compound	space group	case	method	remark	result	measured
La1 O6 Pt1 Sb1	#149	+1.6% biaxial strain in the (0001) plane, other dimensions held	HSE	-	calculated minimum vertical band gap 4.096 eV	-
TaSe2H	R3m	on the lattice of TaS2H	DSH	-	calculated minimum vertical band gap 2.861 eV	-
tetrafluorosilane (SiF$_4$)	#217	at 2 GPa	DD-r2SCANH	-	calculated minimum vertical band gap 16.04 eV	-
ordered Mg$_{0.5}$Cd$_{0.25}$Zn$_{0.25}$S	#8	-	GGA-PBEsol	-	calculated minimum vertical band gap 2.225 eV	-
ordered CuIn$_{0.5}$Ga$_{0.5}$Te$_2$	#82	-	DFT-LDA	doubtful: the gap is so narrow that the bands may be crossed or inverted	calculated minimum vertical band gap 0.037 eV	CuIn0.5Ga0.5Te2 (alloy, I-42d): band gap = 1.27 eV (film, optical absorption)
H1 K1 Sn1	#40	-2% biaxial strain in the (001) plane	DFT-LDA	-	calculated minimum vertical band gap 0.199 eV	-
Cu6 S2 Se1	#139	-	HISS	-	calculated minimum vertical band gap 0.716 eV; hole effective mass (harmonic mean over directions) 0.230 m_0	-
ordered Ge$_{0.5}$Si$_{0.5}$O$_2$	#65	at 9 GPa	DFT-LDA	-	calculated minimum vertical band gap 3.364 eV	-